DFT results

* Gd3MgO (space group No. 221): DFT (r2SCAN) average volume per atom 23.4 Å^3/atom
* Ruddlesden–Popper Sr3Ti2O7: r2SCAN+U average volume per atom 12.9 Å^3/atom [measured: volume 12.92 Å³/atom (diffraction)]
* LuYO3 (space group No. 194): DFT (r2SCAN) average volume per atom 14.6 Å^3/atom
* Mg3CdSe4 (space group No. 31): DFT (r2SCAN) average volume per atom 26.9 Å^3/atom
* Ba3Al2O6 (space group No. 14), without spin polarization: DFT (r2SCAN) average volume per atom 16.3 Å^3/atom
* Ca2PbSnTe4 (space group P4/mmm): r2SCAN+rVV10 average volume per atom 32.6 Å^3/atom
* KVO2(TeO4)·H2O (space group P21/c): hybrid DFT (HSE06) average volume per atom 13.5 Å^3/atom
* CaNiGe2 (space group No. 63): DFT (r2SCAN) average volume per atom 18.2 Å^3/atom
* Sc4Bi3Te (space group Cmmm): r2SCAN+rVV10 average volume per atom 26.4 Å^3/atom
* r-TiAl2: DFT (r2SCAN) average volume per atom 15.7 Å^3/atom [measured: TiAl2 (Cmmm): volume 16.09 Å³/atom (diffraction)]
* Mg2SeS (space group No. 160): DFT (r2SCAN) average volume per atom 24.4 Å^3/atom
* K3SbS3 (space group P213): r2SCAN+rVV10 average volume per atom 29.5 Å^3/atom
* Al2TcCl6 (space group Fm-3m): DFT (r2SCAN) average volume per atom 25.5 Å^3/atom
* NiMnO2(OH) (space group No. 36): DFT (r2SCAN) average volume per atom 9.1 Å^3/atom
* Zr5Bi (space group No. 155): DFT (r2SCAN) average volume per atom 23.5 Å^3/atom
* delta-WN (space group No. 187): DFT (PBEsol) average volume per atom 10.1 Å^3/atom [measured: volume 10.23 Å³/atom (diffraction)]
* CaLaAuSi3 (space group Fmmm): DFT (r2SCAN) average volume per atom 21.9 Å^3/atom
* skippenite (Bi2TeSe2) (space group No. 166): r2SCAN+rVV10 average volume per atom 30.9 Å^3/atom [measured: volume 29.43 Å³/atom (diffraction)]
* ScTa3O9 (space group No. 11): DFT (r2SCAN) average volume per atom 11.7 Å^3/atom
* C15 LaMg2 (space group No. 227): DFT (r2SCAN) average volume per atom 28.3 Å^3/atom [measured: volume 28.14 Å³/atom (diffraction)]
* BaCa2Y6O12 (space group No. 174): DFT (r2SCAN) average volume per atom 14.5 Å^3/atom
* NaGe2VO6 (space group No. 15): DFT (r2SCAN) average volume per atom 11.6 Å^3/atom [measured: volume 11.60 Å³/atom (diffraction)]
* TiW2Re (space group No. 71): DFT (r2SCAN) average volume per atom 15.5 Å^3/atom
* Ca3Nb4O12F2 (space group No. 166): DFT (r2SCAN) average volume per atom 13.5 Å^3/atom [measured: Ca3Nb4O12F2 (P4332): volume 13.59 Å³/atom (diffraction)]
* SrSnSiO5 (space group C2/c): DFT (r2SCAN) average volume per atom 12.9 Å^3/atom
* LiYS2 (space group No. 166): DFT (r2SCAN) average volume per atom 20.4 Å^3/atom
* Gd3Y5O12 (space group No. 1): DFT (r2SCAN) average volume per atom 15.2 Å^3/atom
* Cs2HgGeTe4 (space group No. 121): r2SCAN+rVV10 average volume per atom 37.8 Å^3/atom
* Ag3In2 (space group No. 164): DFT (r2SCAN) average volume per atom 21.6 Å^3/atom
* βII-Li2FeSiO4: DFT (r2SCAN) average volume per atom 10.2 Å^3/atom [measured: volume 10.44 Å³/atom (diffraction)]
* Sc2CuSb3 (space group No. 11), without spin polarization: r2SCAN+rVV10 average volume per atom 22.6 Å^3/atom
* LaNi2Ge2 (space group No. 15): DFT (r2SCAN) average volume per atom 17.8 Å^3/atom